Computed values

SrSbP (P4/nmm), +1.6% biaxial strain in the (001) plane / PET-MAD-S 1.6 (machine-learned potential) / average volume per atom 29.7 Å^3/atom
TaNi2 (I4/mmm), at 6 GPa / PBEsol / average volume per atom 12.5 Å^3/atom [measured: TaNi2 (I4/mmm) at ambient pressure: volume = 13.11 Å³/atom (diffraction)]
epsilon-Cu3Sb (No. 59) / PBE / average volume per atom 15.6 Å^3/atom
Ba2TiSnO6 (No. 123) / SCAN / effective mass of electrons 0.39 mₑ
MoWN2 (No. 187), +2% biaxial strain parallel to (0001) / PET-OMat-S (machine-learned potential) / average volume per atom 10.5 Å^3/atom
TiNbO4 (No. 119), +1.2% biaxial strain parallel to (001) / PBE / net spin moment 0.10 μB/atom
CoFe3 (No. 123) / revPBE / net spin moment 2.33 μB/atom [measured: Fe0.75Co0.25 (alloy, Im-3m): saturation moment per atom = 2.45 μB (magnetization)]
HgBe3S2Se2 (Pmm2) / HSE06@PBE / computed E_gap 2.36 eV
MnPbCl6 (No. 146), lattice parameters set to MnGeCl6 values / rev-vdW-DF2 / net spin moment 0.38 μB/atom
Cu2CoSnSe4 (No. 5), +3% equibiaxial strain in (001), other strain components zero / SevenNet-0 (machine-learned potential) / strain energy per atom 14.62 meV atom⁻¹ / average in-plane stress (tensile positive) 3.209 GPa
LiBeAs (No. 129), +0.75% biaxial strain parallel to (110) / GW (G0W0 from PBE) / computed smallest valence-to-conduction band gap at the same k-point 2.060 eV
CdZn2In2O6 (No. 160), -1.6% biaxial strain parallel to (11-20) / SevenNet-l3i5 (machine-learned potential) / average volume per atom 13.8 Å^3/atom
Ag2ClBr (No. 166), +1.5% biaxial strain parallel to (0001) / PET-OMat-S (machine-learned potential) / strain energy per atom 1.342 meV atom⁻¹ / average in-plane stress (tensile positive) 0.613 GPa
Rb2SeCl3I3 (No. 160), under 2 GPa / PET-OMAD-S (machine-learned potential) / average volume per atom 30.6 Å^3/atom
Ba2RuPbO6 (P4/mmm), +3.6% uniaxial strain along [100] / PBE / net spin moment 0.28 μB/atom
V2Co2O3F9 (C2) / r²SCAN / net spin moment 0.44 μB/atom